First-principles data

PBEsol+SOC run on PuSb (Fm-3m) finished: net magnetic moment = 2.3 μB/atom; vs measured: net moment = 0.335 μB/atom (by magnetisation measurements)
r2SCAN+SOC run on RuIr4 (R-3m) finished: density of states within about 0.2 eV of the Fermi level = 0.876 states/eV per atom
SG4 run on CaAuSb (P63mc), (10-10) surface, 16.1 Å film finished: electron affinity = 3.8 eV
DFT-r2SCAN run on InAuYb(10-10) (P-62m), 6.7 Å film finished: work function = 3.1 eV
rev-vdW-DF2 run on Sn6AsP2Se6 (C2/m) finished: density of states within about 0.4 eV of the Fermi level = 0.277 states/eV per atom, energy of mixing from Sn2PSe2 and Sn2AsSe2 in the R-3m structure = 1.302 meV/atom
DFT-PBEsol run on Ni2InSn2 (Pmmn), (100) surface, 8.8 Å film finished: surface energy = 0.8 J/m2
HSEsol run on CdPbOCl2(001) (P21/c), 8.9 Å film finished: electron affinity = 3.9 eV
PBEsol+D3 run on Al2GeO5(001) (Cmcm), 14.2 Å film (remark: doubtful: it includes the strain energy of another functional's geometry) finished: surface energy = 1.8 J/m2
PET-MAD-S 1.6 (machine-learned potential) run on Al3Pd2RhZr3 (P-62m) (remark: doubtful: it relaxed to a cell whose proportions differ from the given one's by over 8%) finished: bulk modulus = 140 GPa
HSEsol run on TiTaCo2 (P4/mmm), (110) surface, 6.0 Å film finished: work function = 4.4 eV
BEEF-vdW run on Ga2NiCo2IrFe2 (P-4m2), neutral nickel-on-gallium antisite defect (NiGa), 32-atom cell finished: density of states within about 0.4 eV of the Fermi level = 0.672 states/eV per atom, spin polarisation near the Fermi level = -38.77 %, largest spin moment on one atom = 2.784 μB
DFT-HSE06 run on Al3Co3NbTa (P4mm), cobalt-site nickel (NiCo) (next to 4 Al, 4 Co and 4 Ta), 1 in 12 finished: density of states within about 0.4 eV of the Fermi level = 0.390 states/eV per atom, spin polarisation near the Fermi level = -1.68 %, net spin moment of the cell = 18.36 μB, largest spin moment on one atom = 2.147 μB
DFT-PBEsol run on Cr4V3 (R-3), chromium-site manganese (Mn_Cr) (next to 8 Cr), 1 in 16 finished: substitution energy = -0.2 eV
DFT-r2SCAN run on Ag2Ba2Se3 (P-1), neutral missing selenium atom (VSe) (3-fold site), 28-atom cell finished: computed widest gap near the Fermi level = 1.673 eV, computed gap between filled and empty levels = 1.673 eV
DFT-HSE06 run on In3CuPt2La3 (P-62m) finished: computed band gap = 0.0 eV
DFT-HSE06 run on Ga7InBa2 (P-4m2), neutral interstitial oxygen atom (O_i), 30-atom cell, from the pure elements (remark: doubtful: it includes the strain energy of another functional's geometry) finished: formation energy = -2.6 eV
PET-OMat-S (machine-learned potential) run on GaHf2C (P63/mmc) finished: formation energy = -0.8 eV/atom
DFT-r2SCAN run on MgRu2Ge2 (P4/mbm), Fe substituting for Ru, 1 in 12 finished: substitution energy = 1.3 eV
PET-OMAD-S (machine-learned potential) run on LiZrPdAl (F-43m), Mg substituting for Li, 1 in 8 finished: substitution energy = 0.6 eV
r2SCAN+SOC run on ScY2LaP4 (P2/m), phosphorus-site silicon (SiP) (next to 1 La, 2 Sc and 3 Y), 1 in 16 finished: density of states within about 0.4 eV of the Fermi level = 0.212 states/eV per atom
HISS run on Al5Cu4Rh(110) (P4/m), 9.3 Å film finished: computed band gap = 0.0 eV
DFT-HSE06 run on Cu2Au3Zr3(10-10) (P-62m), 17.8 Å film (remark: doubtful: it includes the strain energy of another functional's geometry) finished: surface energy = 1.5 J/m2
DFT (LDA) run on platinum disulfide (R-3m) (remark: doubtful: it relaxed to a cell whose proportions differ from the given one's by over 8%) finished: volume = 17 Å³/atom; vs measured: PtS2 (P-3m1): volume = 18.26 Å³/atom (diffraction)
HISS run on Ni3Sb (I4/mmm) finished: density of states within about 0.4 eV of the Fermi level = 0.324 states/eV per atom